First-principles data

## Ga6PAs3Sb2 in C222, No. 21, neutral antimony monovacancy, 24-atom cell
DFT (r2SCAN) results
remark: doubtful: the moment doesn't fit the electron count, so bands are partly filled on this k-mesh
calculated E_LUMO − E_HOMO: 0.000 eV

## CsPb2F5 in I4/mmm, No. 139, oxygen atom occupying a fluorine lattice site (4-fold site), 1 in 20
DFT (r2SCAN) results
remark: doubtful: the moment doesn't fit the electron count, so bands are partly filled on this k-mesh
calculated largest spacing between adjacent energy levels near the Fermi level: 2.635 eV
calculated E_LUMO − E_HOMO: 0.000 eV

## Hf2PSe in R3m, (11-20) surface, 7.2 Å film
r²SCAN+rVV10 results
density of states N(E) averaged over approximately EF ± 0.2 eV: 0.508 states/eV per atom

## HfTaSi, (001)-cut slab, about 7 Å thick (on the ordered crystal's own axes), with Ti for the outermost Hf
TM results
density of states N(E) averaged over approximately EF ± 0.2 eV: 0.722 states/eV per atom

## L10 CoNi(110) surface, 3.4 Å film
rMGGAC results
WF: 4.54 eV

## HfSeHBr in R3m, No. 160, ultrathin sheet, 2 layers
BEEF-vdW results
remark: doubtful
valence band maximum below the vacuum level: 6.40 eV

## Cu2InSn in Pmmn, (001) surface, 14.2 Å film
SOGGA results
WF: 3.90 eV

## BaIrO2 in Cmcm
LAK results
density of states N(E) averaged over approximately EF ± 0.4 eV: 0.321 states/eV per atom

## brownmillerite Ba2In2O5, phosphorus atom occupying an oxygen lattice site (site 2 of 3), 1 in 20
DD-RSH-CAM results
calculated largest spacing between adjacent energy levels near the Fermi level: 2.400 eV
calculated E_LUMO − E_HOMO: 2.400 eV
net magnetic moment of the simulation cell (spin only): 1 μB
highest spin moment of any atom: 0.502 μB
experiment: Ba2In2O5 (Ima2): optical gap = 2.94 eV (at an unstated temperature, by diffuse reflectance spectroscopy, on a polycrystal)

## V3AsN in Cmcm, No. 63
HSEsol results
density of states N(E) averaged over approximately EF ± 0.2 eV: 0.477 states/eV per atom

## Mg2Pd2In3(100) surface in C2/m, No. 12, 13.7 Å film
DFT (r2SCAN) results
⟨dNN⟩: 2.695 Å
film thickness measured between the outermost atomic centers: 12.23 Å
shortest nearest-neighbor distance: 2.611 Å

## NbW3Mo8 in Cmmm, V substituting for Mo (next to 6 Mo and 2 Nb), 4.17% V
DFT-PBEsol results
remark: doubtful
density of states N(E) averaged over approximately EF ± 0.4 eV: 0.519 states/eV per atom

## La3Au3Sb4 in I-43d, Hg substituting for Au, 1 in 12
DFT (r2SCAN) results
a-axis lattice constant: 10.23 Å
average nearest-neighbor distance at the 8-coordinate dopant site: 3.066 Å
volume change per atom: 0.613 %

## NaBa3RuO6 in R-3c, No. 167, cesium atom occupying a barium lattice site, 1 in 12
r²SCAN+rVV10 results
remark: not the ground state
substitutional energy: 4.22 eV

## Zr5Mo in P4/mmm, No. 123
DFT-PBEsol results
density of states N(E) averaged over approximately EF ± 0.2 eV: 1.571 states/eV per atom

## TiAlN(100) surface in I-4m2, No. 119, 6.2 Å film
hybrid DFT (HSE06) results
WF: 3.47 eV

## orthorhombic GdAlO3(100) surface, 8.0 Å film
rigid-ion Morse (force field) results
surface energy: 1.64 J/m2

## V7Sn in I4/mmm, (100) surface, 6.4 Å film
DFT (r2SCAN) results
density of states N(E) averaged over approximately EF ± 0.2 eV: 1.549 states/eV per atom

## MgZrRh in P4/nmm, In substituting for Mg, 1 in 18
DFT-PBEsol results
density of states N(E) averaged over approximately EF ± 0.4 eV: 0.587 states/eV per atom

## Zr3Ti3N in P1, No. 1
BEEF-vdW results
calculated E_gap: 0.00 eV

## ordered Ga2.5Al0.5NAs2 in P3m1, No. 156, neutral gallium-on-arsenic antisite defect (site 3 of 4), 48-atom cell
DFT-PBEsol results
mean outward relaxation of the nearest neighbours around the defect: -0.017 Å
maximum change in position of a host atom: 0.094 Å

## Mg2MnSe3 in Cm, No. 8
BLYP results
remark: not the ground state
highest spin moment of any atom: 4.592 μB

## Ti3Ni in Cmcm, (001) surface, 4.1 Å film
hybrid DFT (HSE06) results
remark: doubtful: it includes the strain energy of another functional's geometry
surface energy: 2.00 J/m2

## ordered In0.5Ga0.5AlSe3 in Cm, No. 8
PET-OMAD-S+D3(BJ) (machine-learned potential) results
enthalpy of formation: -0.59 eV/atom

## ordered Ba0.5Ca0.5AuAs(11-20) surface in P-3m1, No. 164, 6.7 Å film
HSEsol+SOC results
valence band maximum below the vacuum level: 3.99 eV

## ZnPS3 in R-3, No. 148, ultrathin sheet, 1 layer
BEEF-vdW results
calculated E_gap: 2.17 eV
experiment: bulk ZnPS3 (C2/m): band gap = 3.3 eV (optical absorption)

## Nb7Mo5 in Cmmm, No. 65, neutral molybdenum monovacancy (next to 8 Nb), 24-atom cell
DFT (r2SCAN) results
mean outward relaxation of the nearest neighbours around the defect: -0.027 Å
maximum change in position of a host atom: 0.028 Å

## PdAuIn2(10-10) surface in P-3m1, No. 164, 10.9 Å film
DFT-PBEsol results
density of states N(E) averaged over approximately EF ± 0.2 eV: 0.470 states/eV per atom

## LaAuCuGa2(110) surface in P4/nmm, No. 129, 6.5 Å film
DFT (r2SCAN) results
WF: 3.80 eV

## ordered MoS0.25Se1.25Te0.5 in P3m1, No. 156
HSE06+D3(BJ) results
calculated largest spacing between adjacent energy levels near the Fermi level: 0.895 eV
calculated E_LUMO − E_HOMO: 0.895 eV

## HfPtGa6 in R-3m, No. 166, neutral native hafnium interstitial, 32-atom cell
DFT (r2SCAN) results
maximum change in position of a host atom: 0.592 Å

## Nb2PtSi2 in C2/m, neutral Pt vacancy, 30-atom cell
r²SCAN+rVV10 results
remark: doubtful: the average over energy may be far from the value at the Fermi level itself, and can even change the other way
density of states N(E) averaged over approximately EF ± 0.4 eV: 0.377 states/eV per atom